Computed values

At the PBE level, Cu5Zn [P-3m1, trigonal] shows a near-Fermi-level density of states (DOS, window half-width ≈ 0.2 eV) of 0.295 states/eV per atom.
According to PBE0@PBE, ordered CdS0.75Se0.25 [P3m1, trigonal] has a theoretical width of the largest electronic gap close to EF of 2.394 eV and a theoretical gap between the highest occupied and lowest unoccupied levels of 2.394 eV.
At the r2SCAN level, Sc3Ga2B4Al3N12 [P3, trigonal] shows a formation energy from the elements of -1.0 eV/atom.
At the MACE-MPA-0 (machine-learned potential) level, a neutral niobium-on-tantalum antisite defect in Li2TaNbO6 [R3, rhombohedral] (40-atom cell, from the pure elements) shows a formation energy of 1.2 eV.
At the PBE level, HfGeSi2O8 [I-4m2, tetragonal] shows an electron effective mass of 0.36 m_0.
According to PBEsol, tantalum heminitride [P-3m1, trigonal] has a theoretical VBM–CBM gap of 0.0 eV. As measured, Ta2N (phase not stated) has a band gap of 0 eV (metallic, no gap).
According to PBEsol, the (1 0 0) surface plane of PdCu5 [C2/m, monoclinic] (12.7 Å film) (remark: doubtful: it includes the strain energy of another functional's geometry) has a surface energy σ of 1.8 J m⁻².
At the LDA level, arsenic substituting for tin (next to 3 Si and 1 Sn) in ordered Si0.5Sn0.5 [P3m1, trigonal] (1 in 12) shows a lattice parameter a of 4.155 Å, a c-axis length of 10.37 Å, a mean dopant–neighbour distance over the 4 closest atoms of 2.530 Å and a volumetric strain based on volume per atom of -1.518 %.
According to PBEsol, the (10-10) surface plane of TiCrP [P-62m, hexagonal] (5.5 Å film) (remark: doubtful) has a surface energy σ of 2.8 J m⁻².
At the r2SCAN level, the (1 1 0) surface plane of thorite (thorium(IV) silicate) (7.6 Å film) shows an ionization potential (IP) of 7.2 eV.
According to rev-vdW-DF2, Sn substituting for Pb (next to 2 S and 4 Se) in Pb2SSe [P4mm] (1 in 16) has a lattice parameter a of 4.287 Å, a c-axis length of 6.078 Å, a mean dopant–neighbour distance over the 6 closest atoms of 3.005 Å and a volumetric strain based on volume per atom of -0.207 %.
At the r2SCAN level, a neutral mercury vacancy (site 3 of 6) in Hg6Se5Te [P3m1, trigonal] (36-atom cell) (remark: doubtful) shows a net spin magnetic moment per cell of 0.219 μ_B and a largest single-site spin moment (m_max) of 0.023 μ_B.
At the EAM (force field) level, the (1 0 1) surface plane of L10 PdPt [P4/mmm, tetragonal] (9.1 Å film) shows a surface energy σ of 1.9 J m⁻².
According to HSE06, VTaO4 [I-4m2, tetragonal] has a largest single-site spin moment (m_max) of 1.874 μ_B.
At the PBE0@PBE level, a freestanding sheet of TaNbSe2S2I4 shows a theoretical VBM–CBM gap of 2.9 eV.
According to PET-OMAD-S (machine-learned potential), a neutral magnesium vacancy (next to 10 Mg and 2 Sn) in Mg6SnAs [Amm2, orthorhombic] (32-atom cell, from the pure elements) has a formation energy of 0.2 eV.
At the r2SCAN level, the (110) surface of L10 NiCu [P4/mmm] (10.3 Å film) (remark: doubtful) shows a near-Fermi-level density of states (DOS, window half-width ≈ 0.2 eV) of 1.234 states/eV per atom.
According to PBE, CoPtAl2 [P4/mmm, tetragonal] has a near-Fermi-level density of states (DOS, window half-width ≈ 0.4 eV) of 0.397 states/eV per atom, a spin polarisation in the vicinity of the Fermi level of 8.29 % and a largest single-site spin moment (m_max) of 0.781 μ_B.
According to HSE06, CdHgSe2 [P3m1] has a theoretical VBM–CBM gap of 0.6 eV.
According to PET-OMAD-S (machine-learned potential), ordered K0.5Na2.5Sb [P3m1, trigonal] has a bulk modulus B0 of 18 GPa.
At the PBE level, zincblende cadmium(II) selenide shows a volume of 30 Å³ per atom. In the lab, CdSe (P63mc) shows a volume of 28.05 Å³/atom (diffraction).
At the PET-OMAD-S+D3(BJ) (machine-learned potential) level, the (1 1 0) surface plane of cadmium(II) telluride (4.7 Å film) shows a surface energy σ of 0.4 J m⁻².
At the PET-OMat-S+D3(BJ) (machine-learned potential) level, WMoS2Se2 [Cm, monoclinic] shows a volume of 19 Å³ per atom.
At the r2SCAN level, the (11-20) surface plane of aluminium diboride [P6/mmm, hexagonal] (10.5 Å film) shows a vacuum work function of 4.8 eV.